DFT results

Task: estimate the DD-RSH-CAM result for LaYCu2O4 (space group P-3m1) (1 + 1 superlattice).
Answer: theoretical bandgap 4.84 eV

Q: What does HSE give for Y2O2S (space group P-3m1) (on the lattice of Bi2O2S)?
A: The theoretical bandgap is 3.89 eV.
As measured, unstrained Y2O2S (P-3m1) has a band gap of 4.8 eV.

Task: estimate the r2SCAN+rVV10 result for SiBiSe3 (space group P-31m).
Answer: theoretical bandgap 0.92 eV

Task: estimate the AM05 result for AgRhS2 (space group P-3m1) (remark: doubtful: the gap is so narrow that the bands may be crossed or inverted).
Answer: theoretical bandgap 0.02 eV

Task: estimate the DD-RSH-CAM result for Ga4Te5Se (space group P1).
Answer: theoretical bandgap 1.67 eV

Q: What does r2SCAN+rVV10 give for gamma-TiAl (space group P4/mmm)?
A: The theoretical bandgap is 0.00 eV.
When TiAl (phase not stated) is measured, the band gap is 0 eV (metallic, no gap).

Q: What does HSE give for RbPdO6Br (space group P312)?
A: The theoretical bandgap is 3.22 eV.

Task: estimate the DD-PBE0 result for LuInGa2N4 (space group P3m1).
Answer: theoretical bandgap 1.99 eV

Task: estimate the r²SCAN result for InGe (space group Fd-3m).
Answer: theoretical bandgap 0.00 eV

Q: What does HSE give for Cd3Zn3S2Te4 (space group P3m1) (+2.25% shear strain between [1-100] and [0001])?
A: The theoretical bandgap is 0.91 eV.

Task: estimate the GGA-PBEsol result for L12 Ag3Mg.
Answer: theoretical bandgap 0.00 eV

Q: What does optB86b-vdW give for Y6NbS12 (space group R-3)?
A: The theoretical bandgap is 0.00 eV.

Task: estimate the optB88-vdW result for TiPt2S2Se4 (space group P3m1) (-0.5% biaxial strain in the (0001) plane).
Answer: theoretical bandgap 0.00 eV

Q: What does DD-RSH-CAM give for BeZnSeTe (space group P3m1) (at 0.5 GPa)?
A: The theoretical bandgap is 2.64 eV.

Q: What does SCAN+rVV10 give for CrC4 (space group P4/mnc)?
A: The theoretical bandgap is 0.00 eV.

Q: What does HSE give for gamma-P3N5?
A: The theoretical bandgap is 4.17 eV.
Experiment gives P3N5 (amorphous) an optical gap of 5.1 eV (film, approximate value).